Crystal & Symmetry & System & Method & Remark & Result & experiment \\
\hline
Sn$_6$STe$_5$ & #164 & - & r²SCAN & - & unit cell dimension a 4.440 Å; lattice parameter c 21.72 Å; mass density 6.189 g cm⁻³; mean NN distance 3.121 Å; distance from tellurium to the closest atom in its first coordination shell 3.171 Å; largest Te–ligand distance in the first coordination shell 3.178 Å & - \\
LuHCl & #166 & - & r2SCAN+D3(BJ) & - & unit cell dimension a 3.607 Å; lattice parameter c 26.89 Å; mass density 6.954 g cm⁻³; mean NN distance 2.298 Å & - \\
CuSrLiF$_6$ & #149 & +2.25% uniaxial strain along [1-100] & HSE06 & - & unit cell dimension a 5.226 Å; lattice parameter c 5.168 Å; mass density 3.755 g cm⁻³; mean NN distance 1.961 Å; distance from fluorine to the closest atom in its first coordination shell 1.882 Å; largest F–ligand distance in the first coordination shell 2.059 Å & - \\
orthorhombic CuGeO3 & Pmma & -0.5% uniaxial strain along [010] & r2SCAN+D3(BJ) & not the ground state & unit cell dimension a 8.265 Å; lattice parameter b 2.922 Å; lattice parameter c 4.852 Å; mass density 5.220 g cm⁻³; mean NN distance 1.787 Å; distance from oxygen to the closest atom in its first coordination shell 1.743 Å & CuGeO3 (Pmma): a = 8.5, b = 2.93, c = 4.8 Å (diffraction, on the paper's own axes); unstrained CuGeO3 (Pmma): density = 5.1 g/cm³ (300 K) \\
Hg$_3$Mg$_2$Se$_3$Te$_2$ & #160 & +3% biaxial strain in the (0001) plane & r²SCAN & - & unit cell dimension a 4.579 Å; lattice parameter c 52.55 Å; mass density 5.965 g cm⁻³; mean NN distance 2.687 Å; distance from selenium to the closest atom in its first coordination shell 2.571 Å; largest Se–ligand distance in the first coordination shell 2.752 Å & - \\
magnesium metasilicate & #155 & at 6 GPa & r²SCAN & - & unit cell dimension a 4.795 Å; lattice parameter c 12.68 Å; mass density 3.962 g cm⁻³; mean NN distance 1.823 Å; distance from magnesium to the closest atom in its first coordination shell 1.918 Å; largest Mg–ligand distance in the first coordination shell 2.136 Å & MgSiO3 (phase not stated) at ambient pressure: density = 3.192 g/cm³ (298 K) \\
AlBP2 & P3m1 & - & r²SCAN & - & unit cell dimension a 3.508 Å; lattice parameter c 5.988 Å; mass density 2.595 g cm⁻³; mean NN distance 2.088 Å; distance from aluminum to the closest atom in its first coordination shell 2.260 Å; largest Al–ligand distance in the first coordination shell 2.373 Å & - \\
Ga$_4$CdP$_4$Se & #160 & - & r²SCAN & - & unit cell dimension a 3.906 Å; lattice parameter c 49.15 Å; mass density 4.559 g cm⁻³; mean NN distance 2.391 Å; distance from phosphorus to the closest atom in its first coordination shell 2.373 Å; largest P–ligand distance in the first coordination shell 2.493 Å & - \\
CdSe & Fm-3m & - & r²SCAN & - & unit cell dimension a 5.691 Å; mass density 6.897 g cm⁻³; mean NN distance 2.846 Å; average bond length from Cd to its 6 closest atoms 2.846 Å & CdSe (P63mc): density = 5.74 g/cm³ (300 K) \\
sodium lutetium sulfide & #166 & - & r²SCAN & - & unit cell dimension a 3.885 Å; lattice parameter c 19.82 Å; mass density 5.038 g cm⁻³; mean NN distance 2.739 Å; distance from sulfur to the closest atom in its first coordination shell 2.689 Å; largest S–ligand distance in the first coordination shell 2.889 Å & a = 3.891 Å (X-ray diffraction) \\
Al$_3$InP$_2$Sb$_2$ & #8 & -1% biaxial strain in the (001) plane & HSE06 & - & unit cell dimension a 13.61 Å; lattice parameter b 4.148 Å; lattice parameter c 7.306 Å; mass density 4.089 g cm⁻³; mean NN distance 2.459 Å; distance from aluminum to the closest atom in its first coordination shell 2.362 Å & - \\
Ag3CoAl4 & P4/mmm & - & r²SCAN & - & unit cell dimension a 2.928 Å; lattice parameter c 14.02 Å; mass density 6.777 g cm⁻³; mean NN distance 2.675 Å & - \\
r-boron nitride & #160 & +1.5% uniaxial strain along [11-20] & r2SCAN+rVV10 & - & unit cell dimension a 2.505 Å; lattice parameter c 9.683 Å; mass density 2.328 g cm⁻³; mean NN distance 1.445 Å; distance from boron to the closest atom in its first coordination shell 1.445 Å; largest B–ligand distance in the first coordination shell 1.457 Å & unstrained BN (rhombohedral, R3m): a = 2.504, c = 10.01 Å (hexagonal axes), density = 2.25 g/cm³ \\
GaCrCu$_2$O$_4$ & #12 & - & PBEsol & - & unit cell dimension a 5.066 Å; lattice parameter b 2.968 Å; lattice parameter c 11.41 Å; mass density 6.055 g cm⁻³; mean NN distance 1.868 Å; lattice angle β of the conventional cell 90.32 degrees & - \\
GaCd$_2$LiSe$_4$ & #82 & - & r²SCAN & - & unit cell dimension a 5.905 Å; lattice parameter c 11.85 Å; mass density 4.964 g cm⁻³; mean NN distance 2.491 Å & - \\
Ga$_2$AuLa & #166 & - & r²SCAN & - & unit cell dimension a 4.355 Å; lattice parameter c 16.22 Å; mass density 8.886 g cm⁻³; mean NN distance 2.767 Å; distance from gallium to the closest atom in its first coordination shell 2.635 Å; largest Ga–ligand distance in the first coordination shell 3.491 Å & - \\